Formula & Symmetry & Case & Method & Remark & Result & experimental value \\
\hline
trigonal Lu$_{3}$AsS$_{2}$ & No. 164 & - & PET-OMat-S (machine-learned potential) & - & lowest optical-branch frequency at the BZ center (negative for an imaginary mode) 80.50 cm-1 & - \\
trigonal SrCu$_{2}$Se$_{2}$ & No. 164 & - & GAM & doubtful & average high-frequency dielectric constant 8.572; orientationally averaged refractive index in the long-wavelength limit 2.928 & - \\
trigonal Hf$_{2}$ZrS$_{4}$Se$_{2}$ & No. 156 & - & SevenNet-l3i5+D3(BJ) (machine-learned potential) & - & E$_{f}$ -1.6 eV/atom & - \\
tetragonal magnesium telluride & No. 136 & at 2 GPa & PET-OMat-S (machine-learned potential) & - & V/N 34 Å³ per atom & MgTe (P63mc) at ambient pressure: volume 32.42 Å³/atom (diffraction) \\
tetragonal SrAg$_{2}$Si$_{2}$ & No. 139 & - & DFT (PBEsol) & - & V/N 20 Å³ per atom & volume 20.11 Å³/atom (diffraction) \\
Al6P5As & P-4m2 & - & DFT (PBEsol) & - & hole effective mass (harmonic mean over directions) 0.351 m₀; shear modulus (VRH average) 44.60 GPa; Hill-averaged Young's modulus 113.8 GPa; second-order elastic constant C$_{11}$ 152.9 GPa; second-order elastic constant C$_{12}$ 36.34 GPa & - \\
rhombohedral Ba$_{2}$STe & No. 160 & - & DFT (PBEsol) & - & E$_{f}$ -1.6 eV/atom & - \\
KLiWO4 & I-4 & - & DFT (LDA) & doubtful: it includes the strain energy of another functional's geometry & E$_{f}$ -2.5 eV/atom & - \\